crystal  symmetry  system  lab value  method  remark  result
Cs2MoOBr5  I4mm, #107  cell parameters taken from Cs2MoOCl5  -  CHGNet 0.3.0 (machine-learned potential)  without LO-TO splitting  ω_max(Γ) 864 cm⁻¹
IrGe2  Pnnm, #58  -  -  HSE06  -  average volume per atom 17.0 A^3/atom
La2ScZrP4  P2/m  on the lattice of Y2ScZrP4  -  PBEsol  -  density of states within about 0.2 eV of the Fermi energy 0.240 states/eV per atom
TiTa2C3  Immm, #71  -  -  LDA  -  density of states within about 0.2 eV of the Fermi energy 0.299 states/eV per atom
Ag3P11  Cm, #8  -  volume = 20.31 Å³/atom (diffraction)  r2SCAN  -  average volume per atom 20.5 A^3/atom
LaTiAu2Zn  I-4m2  -  -  SevenNet-l3i5 (machine-learned potential)  -  single-crystal elastic constant C44 19.72 GPa; Poisson's ratio (Voigt–Reuss–Hill average) 0.399
YSi2TaO8  I-4, #82  -  -  PET-OMAD-S (machine-learned potential)  -  arithmetic mean of the Voigt and Reuss shear moduli 101.6 GPa; Young's modulus (Voigt–Reuss–Hill average) 265.1 GPa; single-crystal elastic constant C11 416.6 GPa; single-crystal elastic constant C12 184.4 GPa; single-crystal elastic constant C13 142.7 GPa; single-crystal elastic constant C33 307.0 GPa
TaMo3CN  Imm2, #44  -  -  r2SCAN+SOC  -  formation energy from the elements -0.36 eV per atom
NbF4  P21/c, #14  cell parameters taken from VF4  -  optB86b-vdW  -  density of states within about 0.4 eV of the Fermi energy 0.531 states/eV per atom
AgIr7  P4/mmm, #123  -  -  HSE06  -  average volume per atom 14.4 A^3/atom
WNbCSn  P-6m2, #187  -  -  r2SCAN  -  mass density 11.03 g/cm3; average nearest-neighbor distance 2.352 Å; lattice parameter a 3.231 Å; c 13.57 Å; ⟨d⟩ from the W site to its 3 NNs 2.118 Å
La2Zn2Sn  Immm, #71  -  -  r2SCAN  -  EPC constant λ 1.395; mean free path le of conduction electrons at 300 K 1.785 nm
GaSb  R-3m, #166  -  -  r2SCAN+rVV10  doubtful: it includes the strain energy of another functional's geometry  energy difference ΔE with respect to the zincblende phase 83.87 meV atom⁻¹
delafossite AgInO2  R-3m  -2.4% uniaxial strain along [1-100]  -  rMS-RPBEl  -  strain energy per atom 3.661 meV atom⁻¹; σ (uniaxial, tension positive) -3.115 GPa
Pt3Cd  R-3m, #166  -  -  HSEsol+SOC  -  average volume per atom 15.5 A^3/atom
delafossite CuTaN2  R-3m  on the lattice of NaTaN2  unstrained CuTaN2 (delafossite, R-3m): band gap = 1.5 eV (powder, diffuse reflectance)  r2SCAN  -  calculated energy band gap 0.84 eV
Rb4GaBr5  I4, #79  -  -  r2SCAN  -  lowest zone-centre optic mode frequency (negative when imaginary) 29.44 cm⁻¹
Ta5Mo2  R-3m, #166  -  -  LDA  -  density of states within about 0.2 eV of the Fermi energy 0.917 states/eV per atom
CoPtSi4  R-3m  -  -  PBEsol  -  formation energy from the elements -0.56 eV per atom
ordered HgS0.6Te0.4  I-4m2, #119  cell parameters taken from Cd5S3Te2  -  MVS  -  calculated smallest valence-to-conduction band gap at the same k-point 0.548 eV
Be2SnSiP4  I-4, #82  -  -  PBEsol  -  calculated energy band gap 0.76 eV
YRhC2  Amm2, #38  -  -  PBEsol  -  electrical resistivity at 300 K 39.9 micro-ohm cm
Fe2O5  C2/m, #12  -  -  PBEsol  not the ground state  average volume per atom 10.2 A^3/atom
AlSiCN  P3m1, #156  -2.4% (0001) biaxial strain  -  PBEsol  -  lowest zone-centre optic mode frequency (negative when imaginary) 236.7 cm⁻¹; ⟨ε∞⟩ 5.794; directionally averaged long-wavelength refractive index 2.407; ne − no 0.032
BeCdHgZnS4  Pm, #6  -  -  PBEsol  -  average volume per atom 20.4 A^3/atom
Si7C  P-4m2, #115  -  -  LDA  -  average volume per atom 16.9 A^3/atom
Ba2Ag2Cd2S5  C2/m  -  -  r2SCAN  -  formation energy from the elements -1.24 eV per atom
Ti2Ru3IrAl2  P4/mmm, #123  -  -  OFR2  -  formation energy from the elements -0.84 eV per atom
SrMg2SbBi  P3m1  -  -  PBEsol  doubtful  static k value 17.2
BaSb2O6  P4/mmm, #123  +1% (001) biaxial strain  -  r2SCAN  -  density of states within about 0.2 eV of the Fermi energy 0.205 states/eV per atom; strain energy per atom 2.980 meV atom⁻¹; mean in-plane stress (negative in compression) 3.345 GPa
FeSi2  I4/mcm, #140  -  FeSi2 (P4/mmm): volume = 12.47 Å³/atom (diffraction)  OFR2  not the ground state  average volume per atom 12.1 A^3/atom
AuCu3  R-3m, #166  -  -  MS-B86bl  -  density of states within about 0.4 eV of the Fermi energy 0.267 states/eV per atom